Task: estimate the PBEsol result for D022 VNi3.
Answer: elastic tensor component C13 184.8 GPa, elastic tensor component C33 352.4 GPa, elastic tensor component C44 152.4 GPa, Poisson's ratio (Voigt–Reuss–Hill average) 0.297, longitudinal sound velocity vl (polycrystalline) 6.691 km s⁻¹ and shear sound speed (polycrystalline) 3.594 km s⁻¹

Q: What does r²SCAN give for TiNbB [P3m1, trigonal]?
A: The elastic tensor component C13 is 68.49 GPa, the elastic tensor component C33 is 230.1 GPa, the elastic tensor component C44 is 46.32 GPa, the Drude ħω_p (rms average over x, y and z) is 3.420 eV, the intraband plasma energy for polarisation parallel to the basal plane is 3.930 eV and the (ρλ)_avg over directions is 13.90 10⁻¹⁶ Ω m².

Experimentally, Hf (P63/mmc) at ambient pressure has a C13 of 66.1 GPa (single crystal, 298 K), a C33 of 196.9 GPa (single crystal, 300 K), a C44 of 55.7 GPa (single crystal, 300 K) and a longitudinal speed of sound of 3671 m/s. Experimentally, Hf (hcp, P63/mmc) at ambient pressure has a Poisson's ratio of 0.3 and a transverse speed of sound of 2 km/s.
Q: What does PBEsol give for hcp hafnium [P63/mmc, hexagonal] (P = 6 GPa)?
A: The elastic tensor component C13 is 89.91 GPa, the elastic tensor component C33 is 237.3 GPa, the elastic tensor component C44 is 50.19 GPa, the Poisson's ratio (Voigt–Reuss–Hill average) is 0.311, the longitudinal sound velocity vl (polycrystalline) is 3.837 km s⁻¹ and the shear sound speed (polycrystalline) is 2.011 km s⁻¹.

Experiment gives Ti (P6/mmm) a C13 of 60.8 GPa (300 K, measured polycrystal stiffness), a C33 of 228.4 GPa (300 K, measured polycrystal stiffness) and a C44 of 70.5 GPa (300 K, measured polycrystal stiffness). Experiment gives Ti (P63/mmc) a longitudinal speed of sound of 6.07 km/s (polycrystal, 295 K) and a transverse speed of sound of 3.1 km/s (iodide titanium crystal bar). Experiment gives Ti (alpha, hcp, P63/mmc) a Poisson's ratio of 0.33 (commercially pure).
Task: estimate the PBEsol result for Ti [P6/mmm].
Answer: elastic tensor component C13 58.33 GPa, elastic tensor component C33 259.3 GPa, elastic tensor component C44 56.21 GPa, Poisson's ratio (Voigt–Reuss–Hill average) 0.274, longitudinal sound velocity vl (polycrystalline) 6.515 km s⁻¹ and shear sound speed (polycrystalline) 3.633 km s⁻¹

Task: estimate the LDA result for In2SeS [R3m].
Answer: elastic tensor component C13 15.53 GPa, elastic tensor component C33 36.96 GPa, elastic tensor component C44 11.68 GPa and Poisson's ratio (Voigt–Reuss–Hill average) 0.268

Q: What does r²SCAN give for TiPt2Al [P4mm, tetragonal]?
A: The elastic tensor component C13 is 123.4 GPa, the elastic tensor component C33 is 307.5 GPa, the elastic tensor component C44 is 66.69 GPa and the Poisson's ratio (Voigt–Reuss–Hill average) is 0.363.

Q: What does r²SCAN give for NiCuAl [P3m1, trigonal]?
A: The elastic tensor component C13 is 93.36 GPa, the elastic tensor component C33 is 308.8 GPa, the elastic tensor component C44 is 57.76 GPa, the Drude ħω_p (rms average over x, y and z) is 6.022 eV, the intraband plasma energy for polarisation parallel to the basal plane is 5.452 eV and the c-axis unscreened plasma energy is 7.025 eV.

Q: What does PBEsol give for niobium phosphide [P-6m2, hexagonal]?
A: The elastic tensor component C13 is 157.7 GPa, the elastic tensor component C33 is 413.9 GPa, the elastic tensor component C44 is 199.6 GPa, the Poisson's ratio (Voigt–Reuss–Hill average) is 0.249, the longitudinal sound velocity vl (polycrystalline) is 7.386 km s⁻¹ and the shear sound speed (polycrystalline) is 4.271 km s⁻¹.

Experimentally, Lu (P63/mmc) has a C13 of 27.8 GPa (hcp, single crystal, 198 K), a C33 of 80.86 GPa (hcp, single crystal, 300 K, adiabatic), a C44 of 27.74 GPa (hcp, single crystal, 147.4 K), a Poisson's ratio of 0.261 (hcp, 300 K), a longitudinal speed of sound of 2.765 km/s (293 K) and a transverse speed of sound of 1.574 km/s (293 K).
Q: What does PBEsol give for lutetium [P63/mmc, hexagonal]?
A: The elastic tensor component C13 is 23.84 GPa, the elastic tensor component C33 is 102.0 GPa, the elastic tensor component C44 is 34.42 GPa, the Poisson's ratio (Voigt–Reuss–Hill average) is 0.216, the longitudinal sound velocity vl (polycrystalline) is 3.052 km s⁻¹ and the shear sound speed (polycrystalline) is 1.836 km s⁻¹.

Task: estimate the PBEsol result for LiYS2 [R-3m, rhombohedral].
Answer: elastic tensor component C13 25.39 GPa, elastic tensor component C33 77.51 GPa, elastic tensor component C44 24.46 GPa, Poisson's ratio (Voigt–Reuss–Hill average) 0.242, longitudinal sound velocity vl (polycrystalline) 5.328 km s⁻¹ and shear sound speed (polycrystalline) 3.107 km s⁻¹

Task: estimate the GFN1-xTB (tight binding) result for B2NP [P-4m2, tetragonal].
Answer: elastic tensor component C13 137.3 GPa, elastic tensor component C33 456.4 GPa, elastic tensor component C44 216.5 GPa, Poisson's ratio (Voigt–Reuss–Hill average) 0.186, calculated Vickers hardness (empirical relation) 28.93 GPa and longitudinal sound velocity vl (polycrystalline) 12.55 km s⁻¹

Q: What does PBEsol give for AgAl [P63/mmc, hexagonal]?
A: The elastic tensor component C13 is 70.23 GPa, the elastic tensor component C33 is 204.4 GPa, the elastic tensor component C44 is 33.89 GPa, the Drude ħω_p (rms average over x, y and z) is 7.144 eV, the intraband plasma energy for polarisation parallel to the basal plane is 7.289 eV and the c-axis unscreened plasma energy is 6.846 eV.

In experiments on unstrained SnO2 (P42/mnm), the C13 is 155.5 GPa (single crystal), the C33 is 449 GPa (single crystal, ultrasonic pulse superposition), the C44 is 103.1 GPa (single crystal, 300 K) and the Poisson's ratio is 0.291 (polycrystal, 293 K).
Task: estimate the PBEsol result for tetragonal rutile tin dioxide (-1.5% biaxial strain parallel to (001)).
Answer: elastic tensor component C13 161.3 GPa, elastic tensor component C33 408.6 GPa, elastic tensor component C44 95.80 GPa, energy relative to the unstrained structure 5.405 meV/atom, mean in-plane stress σ∥ (positive = tensile) -4.508 GPa and Poisson's ratio (Voigt–Reuss–Hill average) 0.316

Task: estimate the PBEsol result for TiHfCN [P4/mmm].
Answer: elastic tensor component C13 106.9 GPa, elastic tensor component C33 555.0 GPa, elastic tensor component C44 173.4 GPa, Drude ħω_p (rms average over x, y and z) 5.965 eV, intraband plasma energy for polarisation parallel to the basal plane 5.891 eV and c-axis unscreened plasma energy 6.112 eV

Task: estimate the PBEsol result for TiNb2Al [P4/mmm, tetragonal].
Answer: elastic tensor component C13 113.0 GPa, elastic tensor component C33 241.6 GPa, elastic tensor component C44 62.41 GPa, Drude ħω_p (rms average over x, y and z) 4.353 eV, intraband plasma energy for polarisation parallel to the basal plane 4.361 eV and c-axis unscreened plasma energy 4.337 eV

Q: What does PBEsol give for GaAl2As2Sb [I-4m2, tetragonal]?
A: The elastic tensor component C13 is 47.28 GPa, the elastic tensor component C33 is 97.05 GPa, the elastic tensor component C44 is 44.54 GPa, the Poisson's ratio (Voigt–Reuss–Hill average) is 0.265, the calculated Vickers hardness (empirical relation) is 5.367 GPa and the longitudinal sound velocity vl (polycrystalline) is 5.029 km s⁻¹.